Computed values

Al3InP4 [Amm2] (+2.25% uniaxial strain along [100]) was studied in GW (G₀W₀@PBEsol), where its calculated band-gap energy equals 2.15 eV. Ga2CuInO4 [P-6m2, No. 187] (+1.6% biaxial strain in the (10-10) plane) was studied in DFT-HSE06, where its calculated band-gap energy equals 0.00 eV. YAl3O6 [R3] was studied in DFT-PBE, where its calculated band-gap energy equals 4.93 eV. Within HSE06@PBE, Mg4SnGeSi2N8 [P1] is found to have a calculated band-gap energy of 4.06 eV. Within DFT-r2SCAN, W6TaTi [Pmmm, No. 47] (+0.8% biaxial strain in the (001) plane) is found to have a calculated band-gap energy of 0.00 eV. Within HSE03, ordered Ge0.25Si0.75O2 [P2/m, No. 10] is found to have a calculated band-gap energy of 5.65 eV. ordered CdMnSe0.5Te1.5 [P3m1, No. 156] (+1.5% uniaxial strain along [1-100]) was studied in DFT-PBE, where its calculated band-gap energy equals 0.00 eV. Within HSE06@PBE, cinnabar-type HgTe is found to have a calculated band-gap energy of 1.15 eV. Experiment gives HgTe (zincblende, F-43m) a band gap of 0.0 eV (298 K, zero-gap, direct). RuLiGa2 [Fm-3m] was studied in DFT-PBEsol, where its calculated band-gap energy equals 0.00 eV. ordered BaFe2S1.5Se1.5 [Amm2, No. 38] (+1.5% shear strain between [010] and [001]) was studied in WC (remark: doubtful), where its calculated band-gap energy equals 0.00 eV. Within GFN1-xTB (tight binding), BN [P-6m2, No. 187] (+2% biaxial strain in the (0001) plane, other dimensions held) is found to have a calculated band-gap energy of 3.82 eV. Measurements on unstrained BN (P-6m2) find an optical gap of 6.04 eV (deep-UV cryogenic micro-photoluminescence of the exciton). Within WC, CdMnO2 [C2/m] is found to have a calculated band-gap energy of 0.00 eV. Within PBE0@PBE, ordered ZnS0.5Se0.5 [R3m, No. 160] (+2.4% uniaxial strain along [0001], other dimensions held) is found to have a calculated band-gap energy of 3.13 eV. Within GW (G₀W₀@PBE), h-BN-type MgO (+0.75% uniaxial strain along [0001]) is found to have a calculated band-gap energy of 5.41 eV. Experiment gives unstrained MgO (rock-salt, Fm-3m) a band gap of 8.0 eV (approximate value). Within DFT-PBE, ordered GaP0.25As0.75 [I-42m, No. 121] is found to have a calculated band-gap energy of 0.49 eV. Experimentally, GaP0.25As0.75 (alloy, F-43m) has a band gap of 1.72 eV (film, photoluminescence). ordered CuIn0.5Ga0.5O2 [P-3m1, No. 164] (+1% uniaxial strain along [0001]) was studied in HSE06+D3(BJ), where its calculated band-gap energy equals 1.81 eV.